According to optB88-vdW, Ga1 O3 Sc1 (#221) has an elastic constant C44 of 85.21 GPa, a Poisson's ratio (Hill average) of 0.281, a longitudinal speed of sound in a polycrystal of 8.056 km/s, a transverse speed of sound in a polycrystal of 4.445 km/s and an elastic Debye temperature of 665.8 K.

According to SevenNet-0 (machine-learned potential), Cu2 H2 Th1 (#191) has an elastic constant C44 of 29.66 GPa, a Poisson's ratio (Hill average) of 0.380, a longitudinal speed of sound in a polycrystal of 4.183 km/s, a transverse speed of sound in a polycrystal of 1.839 km/s and an elastic Debye temperature of 267.2 K.

According to PET-OMat-S+D3(BJ) (machine-learned potential), HfSiC2 (P63mc) has an elastic constant C44 of 20.93 GPa, a Poisson's ratio (Hill average) of 0.360, a longitudinal speed of sound in a polycrystal of 5.676 km/s, a transverse speed of sound in a polycrystal of 2.655 km/s and an elastic Debye temperature of 377.9 K.

According to GFN1-xTB (tight binding), CuPt-ordered GaP0.5As0.5 (cell parameters taken from Al2PAs) has an elastic constant C44 of 33.57 GPa, a Poisson's ratio (Hill average) of 0.319, a longitudinal speed of sound in a polycrystal of 5.481 km/s, a transverse speed of sound in a polycrystal of 2.826 km/s and an elastic Debye temperature of 339.0 K.

According to SevenNet-l3i5+D3(BJ) (machine-learned potential), O6 Sb1 Sc3 (#146) has an elastic constant C44 of 60.45 GPa, a Poisson's ratio (Hill average) of 0.305, a longitudinal speed of sound in a polycrystal of 6.413 km/s, a transverse speed of sound in a polycrystal of 3.395 km/s and an elastic Debye temperature of 487.4 K.

According to MACE-MPA-0 (machine-learned potential), Hg2 S3 Zn1 (#156) has an elastic constant C44 of 15.47 GPa, a Poisson's ratio (Hill average) of 0.348, a longitudinal speed of sound in a polycrystal of 3.471 km/s, a transverse speed of sound in a polycrystal of 1.674 km/s and an elastic Debye temperature of 192.3 K.

At the MACE-MPA-0 (machine-learned potential) level, ordered Al0.6In0.4N (#166) shows an elastic constant C44 of 121.3 GPa, a Poisson's ratio (Hill average) of 0.259, a longitudinal speed of sound in a polycrystal of 8.055 km/s, a transverse speed of sound in a polycrystal of 4.596 km/s and an elastic Debye temperature of 699.4 K.

At the PET-OMat-S (machine-learned potential) level, Cu1 Ni1 Ru2 (#160) shows an elastic constant C44 of 85.57 GPa, a Poisson's ratio (Hill average) of 0.296, a longitudinal speed of sound in a polycrystal of 5.724 km/s, a transverse speed of sound in a polycrystal of 3.081 km/s and an elastic Debye temperature of 437.7 K.

According to SevenNet-0 (machine-learned potential), Pb2 S3 Sn1 (#164) has an elastic constant C44 of 33.74 GPa, a Poisson's ratio (Hill average) of 0.314, a longitudinal speed of sound in a polycrystal of 3.455 km/s, a transverse speed of sound in a polycrystal of 1.800 km/s and an elastic Debye temperature of 201.4 K.

According to EAM (force field), PtCuAl3 (P3m1) (remark: doubtful: it relaxed to a cell whose proportions differ from the given one's by over 8%) has an elastic constant C44 of 21.77 GPa, a Poisson's ratio (Hill average) of 0.431, a longitudinal speed of sound in a polycrystal of 3.818 km/s, a transverse speed of sound in a polycrystal of 1.329 km/s and an elastic Debye temperature of 179.2 K.

According to PBEsol, In1 Li2 Ni1 (#216) has an elastic constant C44 of 49.13 GPa, a Poisson's ratio (Hill average) of 0.301, a longitudinal speed of sound in a polycrystal of 4.369 km/s, a transverse speed of sound in a polycrystal of 2.332 km/s and an elastic Debye temperature of 319.2 K.

According to PET-MAD-S 1.6 (machine-learned potential), Ba1 Ca1 O8 W2 (#82) has an elastic constant C44 of 27.51 GPa, a Poisson's ratio (Hill average) of 0.324, a longitudinal speed of sound in a polycrystal of 4.271 km/s, a transverse speed of sound in a polycrystal of 2.179 km/s and an elastic Debye temperature of 295.4 K.

At the PET-OMat-S (machine-learned potential) level, Co3 Ge2 Si1 W3 (#189) shows an elastic constant C44 of 125.1 GPa, a Poisson's ratio (Hill average) of 0.300, a longitudinal speed of sound in a polycrystal of 5.496 km/s, a transverse speed of sound in a polycrystal of 2.935 km/s and an elastic Debye temperature of 412.6 K.

In experiments on InAs (F-43m), the Poisson's ratio is 0.282 (isotropic average of measured elastic constants), the Knoop hardness is 380 kgf/mm² (25 g load, orientation-dependent), the longitudinal speed of sound is 4.35 km/s, the transverse speed of sound is 2.35 km/s and the Debye temperature is 248 K. According to GFN1-xTB (tight binding), WZ InAs has an elastic constant C44 of 11.25 GPa, a Poisson's ratio (Hill average) of 0.373, a Vickers hardness (empirical estimate) of 2.213 GPa, a longitudinal speed of sound in a polycrystal of 3.599 km/s, a transverse speed of sound in a polycrystal of 1.617 km/s and an elastic Debye temperature of 178.6 K.

As measured, Ba (Im-3m) has a C44 of 9.5 GPa (single crystal), a Poisson's ratio of 0.28 (A2, 298 K), a longitudinal speed of sound of 2080 m/s (295 K), a transverse speed of sound of 1160 m/s (W type (bcc)) and a Debye temperature of 111 K (calorimetric, limit T to 0 K). According to r2SCAN, bcc Ba has an elastic constant C44 of 9.34 GPa, a Poisson's ratio (Hill average) of 0.206, a longitudinal speed of sound in a polycrystal of 2.173 km/s, a transverse speed of sound in a polycrystal of 1.321 km/s and an elastic Debye temperature of 108.2 K.

According to CHGNet 0.3.0 (machine-learned potential), Bi1 O3 Ru1 (#161) (remark: doubtful: it relaxed to a cell whose proportions differ from the given one's by over 8%) has an elastic constant C44 of 31.37 GPa, a Poisson's ratio (Hill average) of 0.412, a longitudinal speed of sound in a polycrystal of 4.133 km/s, a transverse speed of sound in a polycrystal of 1.597 km/s and an elastic Debye temperature of 230.3 K.